Simulation summary

Al5GaN6(10-10) surface in P31m, film thickness 9.4 Å; GGA-PBEsol; average nearest-neighbor distance ⟨dNN⟩ 1.850 angstrom; distance between the top and bottom atomic planes of the slab 7.924 angstrom; closest atom–atom distance 1.789 angstrom
ordered In0.5Ga0.5Se in P-3m1; DFT-LDA; calculated largest Eg near the Fermi energy 0.362 eV; calculated highest occupied to lowest unoccupied eigenvalue gap 0.362 eV
VMoN2 in P63/mmc, (11-20) surface, 6.9 Å film; DFT-LDA; surface energy σ 3.13 J/m²
In2GaAl3P3As3 in Cm, (010) surface, 12.1 Å film; PBEsol+D3(BJ); electron affinity (EA) 4.13 eV
HfTiSiGe in Pm, (010) surface, 16.5 Å film; GGA-PBEsol; work function φ 3.85 eV
BaF4Sn, atomically thin sheet; GGA-PBEsol; electron affinity (EA) 1.47 eV
AlGaIn2O6 in P-6m2, Al-site Hg (Hg_Al), 1-in-4 replacement; GGA-PBE (remark: doubtful: the moment doesn't fit the electron count, so bands are partly filled on this k-mesh); total magnetic moment per cell 0.876 Bohr magnetons; maximum site-projected spin moment 0.181 Bohr magnetons
AlO3Sc(11-20) surface in R3c, film thickness 5.1 Å; r²SCAN; average nearest-neighbor distance ⟨dNN⟩ 1.883 angstrom; distance between the top and bottom atomic planes of the slab 4.192 angstrom; closest atom–atom distance 1.794 angstrom
ordered Cs0.5K0.5Br(11-20) surface in R-3m, film thickness 7.4 Å; WC; electron affinity (EA) 1.69 eV
CoRh(11-20) surface in P-6m2, film thickness 7.9 Å; DFT-LDA; density of states N(E) averaged over approximately EF ± 0.2 eV 1.802 states/eV per atom; electron spin polarization in an energy window around EF -19.26 %; maximum site-projected spin moment 1.924 Bohr magnetons
BN in Fmm2, neutral H at an interstitial site (H_i), +0.75% biaxial strain in the (010) plane, 24-atom supercell; rev-vdW-DF2 (remark: doubtful: the moment doesn't fit the electron count, so bands are partly filled on this k-mesh); total magnetic moment per cell 0.594 Bohr magnetons; maximum site-projected spin moment 0.045 Bohr magnetons
AsCu5O10Sb in P1; GGA-PBEsol; density of states N(E) averaged over approximately EF ± 0.4 eV 0.361 states/eV per atom; electron spin polarization in an energy window around EF -21.99 %; maximum site-projected spin moment 0.527 Bohr magnetons
BiPb(110) surface in P4/mmm, film thickness 7.5 Å; GGA-PBE (remark: doubtful: the k-mesh, or the interpolation on it, may be too coarse); density of states N(E) averaged over approximately EF ± 0.2 eV 0.572 states/eV per atom
Bi2Te3 in R-3m; GLLB-SC; orientationally averaged effective hole mass (harmonic average) 0.082 m_0; vs experimental value: hole mass 0.21 m_e (300 K)
β-AlNi(110) surface, film thickness 14.3 Å; GGA-PBE; average nearest-neighbor distance ⟨dNN⟩ 2.478 angstrom; distance between the top and bottom atomic planes of the slab 12.45 angstrom; closest atom–atom distance 2.422 angstrom
HfZrTiN3 in Imm2; r2SCAN+rVV10; mean atomic volume 11.1 Å3/atom
CoGeNiSi(010) surface in P21/m, film thickness 9.7 Å; r²SCAN; density of states N(E) averaged over approximately EF ± 0.2 eV 0.406 states/eV per atom
WTiSiGe in Pmm2, Mo substituting for W, 1 in 8; GGA-PBEsol; density of states N(E) averaged over approximately EF ± 0.4 eV 0.469 states/eV per atom
diamond cubic Si in Fd-3m, P substituting for Si, 1 in 32; GGA-PBE; calculated largest Eg near the Fermi energy 0.623 eV; calculated highest occupied to lowest unoccupied eigenvalue gap 0.000 eV; vs experimental value: undoped Si (Fd-3m): band gap 1.17 eV (indirect)
ordered Mg0.5Hg0.5Se in R3m; GGA-PBE; mean atomic volume 28.8 Å3/atom
rock salt CaTe in Fm-3m; PBE+D3(BJ); calculated Eg 1.45 eV; vs experimental value: optical gap 4.1 eV
NbO4Y in P21; GGA-PBEsol; orientationally averaged effective hole mass (harmonic average) 1.723 m_0
Sc2Si3Y2(11-20) surface in P-6m2, film thickness 9.4 Å; r²SCAN; density of states N(E) averaged over approximately EF ± 0.2 eV 0.659 states/eV per atom
Fe(111) surface in Fm-3m, film thickness 3.9 Å; PW91; work function φ 3.93 eV; vs experimental value: Fe (Im-3m): work function 4.81 eV ((111) face)